Computed values

compound	space group	system	method	remark	result	experiment
trigonal TaReS2Se2	P3m1	-	PBE+D3(BJ)	-	near-Fermi-level density of states (DOS, window half-width ≈ 0.4 eV) 0.651 states/eV per atom; degree of spin polarisation around EF 4.74 %; maximum site-projected spin moment 0.209 Bohr magnetons	-
wurtzite cadmium telluride	-	-	r2SCAN+rVV10	-	average electron effective mass 0.09 m_e	CdTe (zincblende, F-43m): electron mass 0.1 m_e (300 K)
monoclinic Li3Mn2GaO6	C2/m	-	PBE+U	-	magnetization M 0.00 Bohr magnetons per atom	-
WReS3Se	-	isolated sheet	r2SCAN	-	near-Fermi-level density of states (DOS, window half-width ≈ 0.2 eV) 0.450 states/eV per atom	-
rhombohedral Ga2TeSe	R3m	biaxially strained by -2% in the (0001) plane	PBE+D3(BJ)	-	out-of-plane strain normal to (0001) 1.398 %	-
tetragonal RuNiAl2	P4mm	-	RPBE	-	near-Fermi-level density of states (DOS, window half-width ≈ 0.4 eV) 0.472 states/eV per atom	-
tetragonal YInAlN3	I4mm	at the lattice parameters of YInGaN3	PBE	-	average electron effective mass 0.11 m_e	-
orthorhombic MgCdHF3	Cmcm	P = 12 GPa	GW (G₀W₀@PBE)	-	calculated electronic band gap 7.83 eV	-
monoclinic Sc4Ga3BN8	Pm	at the lattice parameters of In4Ga3BN8	PBE	-	mean nearest-neighbor separation 1.925 Å; average distance from the Sc site to its 4 nearest neighbors 2.127 Å	-
LaCuGe	P63/mmc	on the lattice of LaCuSn	PBEsol	doubtful	near-Fermi-level density of states (DOS, window half-width ≈ 0.2 eV) 0.218 states/eV per atom	-
AgCuS	Pnma	-	PBEsol	-	V/N 17.0 Å3/atom	AgCuS (Pmc21): volume 17.58 Å³/atom (13 K, diffraction)
In4Ga4SSe7	P3m1	-0.75% biaxial strain in the (0001) plane	r2SCAN+D3(BJ)	-	hole effective mass (harmonic mean over directions) 0.463 m_e; energy difference ΔE with respect to the unstrained lattice 1.054 meV atom⁻¹; mean biaxial stress (tension positive) -0.812 GPa	-
scheelite SrWO4	I41/a	at 8 GPa	PBE	-	frequency of the lowest Γ-point optical mode (negative values denote imaginary frequencies) 69.43 1/cm	-
trigonal Ta2WC3	P-3m1	-	PET-OMat-S (machine-learned potential)	-	V/N 11.0 Å3/atom	-
monoclinic zinc pyroarsenate	C2/m	biaxially strained by +0.5% in the (100) plane	PBE	-	unit-cell parameter a 6.743 Å; b lattice parameter 8.655 Å; c-axis lattice parameter 4.900 Å; volumetric mass density 4.718 g/cm3; mean nearest-neighbor separation 1.777 Å; shortest O–neighbor distance in the first coordination shell 1.711 Å	-
monoclinic Cs4V2S5	Cm	-	PET-OMat-S (machine-learned potential)	-	frequency of the lowest Γ-point optical mode (negative values denote imaginary frequencies) -26.69 1/cm	-